First-principles data

Task: estimate the PBEsol result for trigonal TlInN₂ in P3m1 (+1% biaxial strain in the (10-10) plane).
Answer: lattice parameter c 11.78 Å, density ρ 8.749 g/cm^3, avg. NN distance rNN 2.190 Å, min. N–1NN distance 2.165 Å, d_max from N to its first coordination shell 2.266 Å and perpendicular strain ε⊥ along the (101̄0) normal -0.950 %

Task: estimate the PBE+U result for Ca2IrMnO6 in P21/c.
Answer: total magnetic moment per atom 0.20 μB per atom

Q: What does PBE+D3(BJ) give for monoclinic ordered Hf₀.₅Zr₀.₂₅Ti₀.₂₅S₂ in P2/m?
A: The heat of formation is -1.61 eV per atom.

Q: What does r2SCAN+rVV10 give for trigonal ordered InTe₀.₅Se₀.₂₅S₀.₂₅ in P3m1?
A: The electron band mass is 0.07 m_0.

Q: What does PET-OMat-S (machine-learned potential) give for orthorhombic TaWN₂ in Pmm2 (+1% biaxial strain in the (010) plane)?
A: The mean atomic volume is 10.8 Å³ per atom.

Task: estimate the PBE result for Ba2BiTaO6 in Pmm2 (+3% uniaxial strain along [001]) (remark: doubtful).
Answer: hole effective mass (harmonic mean over directions) 1.114 m_0

Q: What does MACE-MPA-0+D3(BJ) (machine-learned potential) give for trigonal ordered MoS₁.₅Se₀.₅ in P3̄m1?
A: The mean atomic volume is 18.4 Å³ per atom.

Task: estimate the PBEsol result for monoclinic Ti₄CN₃ in C2/m (+1.6% uniaxial strain along [100], other dimensions held).
Answer: average DOS within approximately ±0.2 eV of the Fermi level 0.361 states/eV per atom, E(ε) − E(0) 3.916 meV per atom and σ (uniaxial, tension positive) 8.438 GPa

Q: What does PBEsol give for cubic Al₂Ru in Fm3̄m?
A: The average DOS within approximately ±0.2 eV of the Fermi level is 0.404 states/eV per atom, the mean magnitude of the group velocity on the Fermi surface is 7.804 10⁵ m/s, the G_VRH is 42.03 GPa, the Hill-averaged Young's modulus is 114.2 GPa, the elastic stiffness constant C11 is 191.8 GPa and the elastic stiffness constant C12 is 105.4 GPa.

Task: estimate the SevenNet-l3i5 (machine-learned potential) result for rhombohedral HfMoCSi in R3m.
Answer: lowest zone-center optical phonon frequency (negative if imaginary) 132.1 cm-1

Q: What does GLLB-SC give for wurtzite aluminum nitride (+2% uniaxial strain along [0001], other dimensions held)?
A: The electron band mass is 0.31 m_0.

Q: What does RPBE give for IrAl2 in P4/mmm (+1% uniaxial strain along [110])?
A: The average DOS within approximately ±0.2 eV of the Fermi level is 0.315 states/eV per atom, the mean magnitude of the group velocity on the Fermi surface is 8.580 10⁵ m/s, the E(ε) − E(0) is 0.547 meV per atom and the σ (uniaxial, tension positive) is 1.002 GPa.

Task: estimate the r2SCAN result for Ba3PbO in Pm-3m (on the lattice of Sr3PbO).
Answer: computed band gap 0.00 eV

Q: What does RPBE give for cubic NaAgO in F4̄3m?
A: The mean atomic volume is 16.3 Å³ per atom.
In experiments on NaAgO (I-4m2), the volume is 17.37 Å³/atom (diffraction).

Q: What does r2SCAN give for tetragonal VTaO₄ in P4̄m2 (remark: doubtful)?
A: The electron band mass is 0.76 m_0.

Task: estimate the PBE+D3(BJ) result for BiSbTe2 in P3m1.
Answer: computed band gap 0.00 eV